Compound  Symmetry  System  Method  Remark  Result  observed
InGa₂BN₄  No. 156  at 8 GPa  rev-vdW-DF2  -  calculated bandgap 1.06 eV  -
Ta₃VSe₁₀  No. 8  -  DFT (PBEsol)  -  mean atomic volume 28.1 Å^3/atom  -
Mo₃S₅Se  -  ultrathin sheet  DFT (PBE)  doubtful  electron affinity 3.80 eV  -
AgCNS  No. 186  -  DFT (PBEsol)  without LO-TO splitting  highest Γ-point phonon frequency 2206 cm^-1  AgCNS (C2/c): highest zone-centre phonon 2150 cm⁻¹ (powder, Raman)